Calculated properties

Crystal  Symmetry  Case  Method  Calculated energy gap [eV]  expt.
PtCu₅TaTi  Pmm2, #25  -  HSE06  0.0  -
Cd3SeTe2  P-3m1  -  HSE06  0.0  -
RuCo₃Eu₂Si₄  C222, #21  +2% [010] uniaxial strain  PBEsol  0.0  -
CaSiP₂O₈  C2/c, #15  -  PBEsol  5.6  -
Zr3Ir2PdGaAl2  Amm2  on the lattice of Ti3Ir2PdGaAl2  MS-PBEl  0.0  -
HfTi3N2  P4mm  +2.25% uniaxial strain along [001]  PBEsol  0.0  -
AlPd₂Si  P2₁/c, #14  -  PBEsol  0.0  -
cuprite (copper(I) oxide)  -  +4.5% [110]/[001] shear strain  PBEsol+D3  0.4  unstrained Cu2O (cuprite, Pn-3m): band gap 2.1 eV
gallium(III) sulfide (Ga₂S₃)  R3̄m, #166  external pressure of 3 GPa  HSE06+D3(BJ)  0.7  Ga2S3 (Cc) at ambient pressure: band gap 2.8 eV
L10 FeNi  -  +2.25% [100]/[001] shear strain  HSE06  0.0  -
zinc-blende SiSn  -  (111) plane strained biaxially by +0.75%  SCAN0  1.7  -
C₂N₄O₄S₃  C2/c, #15  external pressure of 4.5 GPa  HSE06+D3(BJ)  2.4  -
Ga₂Mg₂S₅  P3̄m1, #164  -  BEEF-vdW  1.3  -
Mg3RuPd2Pb3  P-62m  -  SCAN  0.0  -
InKCs₂Cl₄  Cm, #8  -  WC  2.9  -
BiS2  C2/m  +0.8% uniaxial strain along [001]  GW (G₀W₀@r2SCAN)  1.6  BiS2 (monoclinic high-pressure phase, C2/m): band gap 1.1 eV (powder, UV-Vis-NIR spectroscopy)
GaAlTa₄  Cmmm, #65  -  OFR2  0.0  -
ZnMgBa₂As₄  I4̄m2, #119  -  TPSSh  0.3  -
MgCdZn4O6  P3  -  LDA  1.0  -
CdPb₃Se₄  P4/mmm, #123  -4.5% [110] uniaxial strain  WC  0.0  -
Sb2Te3  R-3c  +2% uniaxial strain along [1-100]  r2SCAN  0.0  unstrained Sb2Te3 (R-3m): band gap 0.28 eV
SiSb₄Se₇  P3̄m1, #164  at the lattice parameters of SiSb₄Te₇  LDA  0.0  -
RbMoTeO6  P-31m  -  HSE06  0.0  -
Nb2V3Mo  R-3m  -  HISS  0.0  -
Hg7S2Te5  R3m  at 1 GPa  r2SCAN  0.0  -
Zn₂MgCa₃N₂As₂  Pm, #6  -  HSE06  1.2  -
Bi₃In₃Se₇S  R3m, #160  (112̄0) plane strained biaxially by +2.25%  HSE06  0.0  -
Hf2ZrGeO8  Cmmm  -  DD-RSH-CAM  5.3  -
C₁₀H₈Br₂Cl₂P₂Pt  P1̄, #2  -  r2SCAN  2.1  -
CuPt₄Ni₃  P4/mmm, #123  +2% [001] uniaxial strain  r2SCAN  0.0  -
Ir5Ni7  P3m1  -  r2SCAN  0.0  -
Ir2Sb3N  P21  -  HSE06  0.0  -